GFN1-xTB (tight binding) gives a free-standing 2D crystal of Mo2SSe3 (in-plane strain: -0.75%, biaxial) (remark: doubtful) a hole effective mass (harmonic mean over directions) of 2.337 m_0.
GGA-PBEsol gives rhombohedral ScCdInO4 in R3m, rhombohedral a ΔEf of -2.14 eV/atom.
GGA-PBEsol predicts that In6GaP7 in R3m has a ΔEf of -0.22 eV/atom.
SCAN predicts that rock-salt SnS in Fm-3m, cubic has an aggregate compressional wave velocity VP of 4.504 km s⁻¹, a polycrystalline transverse sound velocity of 2.571 km s⁻¹ and an elastic Debye temperature θD of 293.2 K. In the lab, SnS (Pnma) shows a longitudinal speed of sound of 3715 m/s, or 3.715 km/s (ultrasonic pulse echo) and a transverse speed of sound of 1701 m/s (ultrasonic pulse echo). In the lab, SnS (phase not stated) shows a Debye temperature of 270 K (80 K).
CHGNet 0.3.0 (machine-learned potential) predicts that rhombohedral ScGa2AlO6 in R3, rhombohedral (ε_biax = -3% in the (0001) plane) has an atomic volume of 9.8 A^3/atom.
GGA-PBEsol gives CoV2 in Fm-3m an atomic volume of 13.7 A^3/atom.
GGA-PBE predicts that cubic Na8VBi4 in Fd-3m, cubic has a ΔEf of -0.27 eV/atom.
GGA-PBEsol predicts that monoclinic In2AlGaO6 in Cm, monoclinic (ε_biax = -1.5% in the (100) plane) has a unit cell dimension a of 13.09 Å, a cell parameter along the b axis of 3.149 Å, a c lattice constant of 5.871 Å, a density of 5.894 g cm⁻³, an average nearest-neighbor distance of 1.864 Å and a shortest center-to-vertex distance in the O coordination polyhedron of 1.759 Å.
HSE06@PBE predicts that Cd2Bi2S4IBr in Cm (+2.4% biaxial strain in the (001) plane) has a calculated direct band gap of 2.415 eV.
GGA-PBEsol predicts that a free-standing 2D crystal of SnCl2 has an average nearest-neighbor distance of 2.842 Å, a vertical distance between the top and bottom atoms of 3.002 Å, a unit cell dimension a of 4.180 Å and a Sn-site bond length averaged over the 6 nearest neighbours of 2.842 Å.
PBE+D3(BJ) gives trigonal VPt3Se8 in P-3m1, trigonal (uniaxial strain ε = +2% along [1-100]) a magnetization M of 0.14 μ_B/atom.
MACE-MPA-0 (machine-learned potential) predicts that rhombohedral Ge3Si3N8 in R3, rhombohedral (remark: without LO-TO splitting) has a highest-frequency Γ mode without LO–TO splitting of 877 cm⁻¹.
GGA-PBEsol gives a free-standing 2D crystal of PtSe2 (remark: without LO-TO splitting) a highest-frequency Γ mode without LO–TO splitting of 231 cm⁻¹.
PET-OMat-S (machine-learned potential) gives monoclinic ZrMoPt4Si6 in Pm, monoclinic (uniaxial strain ε = +1.5% along [001]) an atomic volume of 15.8 A^3/atom.
SevenNet-l3i5 (machine-learned potential) gives trigonal MnFe2Ni9 in P-3m1, trigonal (ε_biax = -1.5% in the (0001) plane) a strain-induced change in total energy of 6.296 meV atom⁻¹ and a mean biaxial stress (tension positive) of -6.300 GPa.
r²SCAN gives a free-standing 2D crystal of NbSe2 (in-plane strain: +0.5%, biaxial) a vacuum work function of 5.73 eV.
GGA-PBE predicts that rhombohedral Ti5CN4 in R-3m, rhombohedral (ε_biax = +2% in the (0001) plane) has a density of states within about 0.2 eV of the Fermi energy of 0.388 states/eV per atom.
PBE+U predicts that hexagonal Gd3Mn6Co5B4 in P6/mmm, hexagonal has a maximum local spin moment of 7.000 Bohr magnetons.
Stillinger-Weber (force field) gives a free-standing 2D crystal of MoTe2 (in-plane strain: +4%, biaxial) (remark: without LO-TO splitting) a highest-frequency Γ mode without LO–TO splitting of 333 cm⁻¹.
GGA-PBEsol gives orthorhombic Cu6GeGa in Pmm2, orthorhombic (with the lattice vectors of Cu6SnGa) an average nearest-neighbor distance of 2.610 Å and a Ge-site bond length averaged over the 12 nearest neighbours of 2.639 Å.
PBE+D3 predicts that CdCl2 in R-3m (-1% biaxial strain in the (0001) plane) has an atomic volume of 25.1 A^3/atom. In experiments on unstrained CdCl2 (R-3m), the volume is 24.94 Å³/atom (diffraction).
HSE predicts that CdZnS2 in P3m1 has a calculated direct band gap of 2.523 eV.
GGA-PBE predicts that Laves phase Ti2Ni3Si has an atomic volume of 12.6 A^3/atom.
GGA-PBEsol gives rhombohedral InBNAs in R3m, rhombohedral a ΔEf of -0.13 eV/atom.